{"compound": "trigonal ordered In₀.₅Al₀.₅Sb", "space_group": "P3m1", "system": "(112̄0) face, 4.5 Å film", "method": "MACE-MPA-0 (machine-learned potential)", "surface energy γ [J m⁻²]": 0.36}
{"compound": "α′-Ag₃In", "system": "(111) face, 9.8 Å film", "method": "PBE", "WF [eV]": 4.35}
{"compound": "TiAl4", "space_group": "C2/m", "system": "(100) surface, 10.8 Å film", "method": "PBE", "surface energy γ [J m⁻²]": 1.35}
{"compound": "tetragonal lithium nickel oxide (LiNiO₂)", "space_group": "I4₁/amd", "method": "PBE", "density of electronic states g(E) within roughly 0.2 eV on either side of the Fermi level [states/eV per atom]": 0.313}
{"compound": "SiGeC2", "space_group": "P4/mmm", "system": "(110) surface, 8.5 Å film", "method": "PBE", "surface energy γ [J m⁻²]": 0.76}
{"compound": "monoclinic copper indium aluminum oxide (Cu₂InAlO₄)", "space_group": "C2/m", "method": "SevenNet-l3i5+D3(BJ) (machine-learned potential)", "B0 [GPa]": 157}
{"compound": "monoclinic ZrSnS₂Se₂", "space_group": "P2/m", "system": "2D sheet, 2 layers", "method": "r2SCAN+rVV10", "VBM depth below vacuum [eV]": 6.41}
{"compound": "TaV4Mo", "space_group": "F-43m", "system": "Nb substituting for V, 1 in 16", "method": "rev-vdW-DF2", "remark": "doubtful: it includes the strain energy of another functional's geometry", "energy of substitution [eV]": 0.69}
{"compound": "TaMo3S4Se4", "space_group": "P3m1", "method": "rev-vdW-DF2", "a [angstrom]": 3.270, "lattice parameter c [angstrom]": 25.26}
{"compound": "cubic strontium lead titanium oxide (SrPbTi₂O₆)", "space_group": "Fm3̄m", "method": "SevenNet-0+D3(BJ) (machine-learned potential)", "B0 [GPa]": 174}
{"compound": "tetragonal ordered GaSb₀.₅As₀.₅", "space_group": "P4̄m2", "system": "neutral gallium-site vacancy (VGa) (next to 4 As), 24-atom cell, from the pure elements", "method": "LDA", "ΔEf [eV]": 3.07}
{"compound": "α-SnSe", "system": "2D sheet, 4 layers", "method": "PBE", "calculated lowest direct band-gap energy E_dir [eV]": 0.868, "experimental value": "bulk SnSe (orthorhombic layered, Pnma): smallest direct gap = 1.06 eV (single crystal, 300 K, spectroscopic ellipsometry)"}